Simulation summary

Cu2TiO3 (Cmc2_1) by r2SCAN => bulk modulus 38 GPa
KPt2Se3 (R-3m) by r2SCAN => bulk modulus 31 GPa
stannite CuZn2InS4 (I-42m) by r2SCAN => bulk modulus 76 GPa
LiGaSe2 (lithium gallium selenide) (I-42d) by r2SCAN+rVV10 => bulk modulus 42 GPa
AsTe (Fm-3m) by r2SCAN+rVV10 => bulk modulus 71 GPa
TiMo2C2 (C2/c) by r2SCAN => bulk modulus 243 GPa
Ag2SO3 (silver sulfite) (P2_1/c) by r2SCAN => bulk modulus 53 GPa
Sc2TeSe2 (Immm) by r2SCAN+rVV10 => bulk modulus 49 GPa
CaHf4O9 (C2/m) by r2SCAN => bulk modulus 165 GPa
Y3BeGe2 (Pnma) by r2SCAN+rVV10 => bulk modulus 79 GPa
SrRh2O4 (Pnma) by r2SCAN => bulk modulus 191 GPa
K2Mo2O7 (potassium dimolybdate) (P-1) by r2SCAN+rVV10 => bulk modulus 37 GPa
B3 beryllium sulfide by r2SCAN => bulk modulus 97 GPa [observed: bulk modulus = 105 GPa]
Ba2P2Se6 (P21/c) by r2SCAN+rVV10 => bulk modulus 29 GPa
YTlSn (Cmcm) by r2SCAN+rVV10 => bulk modulus 58 GPa
BaP8 (P-1) by r2SCAN => bulk modulus 41 GPa
CsHf2Te6 (Immm) by r2SCAN+rVV10 => bulk modulus 38 GPa
Zr2Ir3In2 (R3m) by r2SCAN => bulk modulus 173 GPa
Sc2CdC (P6_3/mmc) by r2SCAN => bulk modulus 78 GPa
Ca4Ni2RuC5 (C2/m) by r2SCAN => bulk modulus 88 GPa
La4Mg3Rh2 (P2/m) by r2SCAN => bulk modulus 41 GPa
KGdCuO3 (C2/m) by r2SCAN+U => bulk modulus 89 GPa
Ba2MnO3 (C2/c) by r2SCAN+U => bulk modulus 75 GPa
Fe4Al3 (I4/mmm) by r2SCAN => bulk modulus 141 GPa
Hf2Se (dihafnium selenide) (Pnnm) by r2SCAN => bulk modulus 133 GPa
AgMgInS3 (Cm) by r2SCAN+rVV10 => bulk modulus 61 GPa
Y2ZrO5 (Pnma) by r2SCAN => bulk modulus 187 GPa
BaAl(BO3)F2 (BABF) (P-62c) by r2SCAN => bulk modulus 79 GPa
CuNb2CS2 (P3m1) by r2SCAN => bulk modulus 164 GPa
Na2CuP (Cmcm) by r2SCAN+rVV10 => bulk modulus 39 GPa
HfTi2N (C2/m) by r2SCAN => bulk modulus 154 GPa
Cs2MgSnTe4 (I-42m) by r2SCAN => bulk modulus 16 GPa